Simulation summary

formula & space group & case & experimental value & functional & theoretical band gap E_g [eV] \\
\hline
monoclinic Li2AcAlSe3S & Cm, monoclinic & - & - & PBE0 & 3.76 \\
β-beryllium oxide & - & -0.5% axial strain in the [001] direction & unstrained BeO (wurtzite, P63mc): band gap = 10.6 eV & r2SCAN-L & 7.66 \\
Sn2Ge3Se2TeS2 & Cm & - & - & DFT-PBEsol & 0.31 \\
orthorhombic Sn2GeSi5 & Cmm2, orthorhombic & - & - & rev-vdW-DF2 & 0.16 \\